First-principles data

tetragonal WSi<sub>2</sub> in #139 / DFT-PBE / average volume per atom 13.7 Å³ per atom; vs experiment: volume 13.48 Å³/atom (diffraction)